Calculated properties

Compound	Symmetry	Case	observed	Functional	Remark	Result
ordered MoS0.25Se1.75	P3m1, no. 156	-	-	optB88-vdW	-	ΔH_f -0.7 eV atom⁻¹
α-quartz germania	P3221, no. 154	(0001) in-plane biaxial strain of +3%	-	revPBE	-	effective mass of electrons 0.44 m_e
PbCd3Se4	Cm, no. 8	(100) in-plane biaxial strain of +2.4%	-	LDA	-	calculated lowest direct band-gap energy E_dir 1.284 eV
In2GaAlO6	R3	-	-	HSE06@PBE	-	calculated lowest direct band-gap energy E_dir 3.958 eV
CaF2	Fm-3m	+2% biaxial strain in the (001) plane	unstrained CaF2 (Fm-3m): smallest direct gap 12.1 eV (far-UV reflectance)	PBEsol	-	calculated lowest direct band-gap energy E_dir 7.133 eV
Al6N5As	Pm, no. 6	-	-	PET-OMAD-S (machine-learned potential)	without LO-TO splitting	maximum zone-center phonon frequency (no LO-TO splitting) 749 cm^-1
MoCl3 (molybdenum trichloride)	-	atomically thin sheet, both in-plane lattice constants changed by +3.6%	-	PBEsol	-	calculated bandgap energy 0.4 eV
TaNb2P3	Immm	-	-	PET-MAD-S 1.6 (machine-learned potential)	-	ΔH_f -0.7 eV atom⁻¹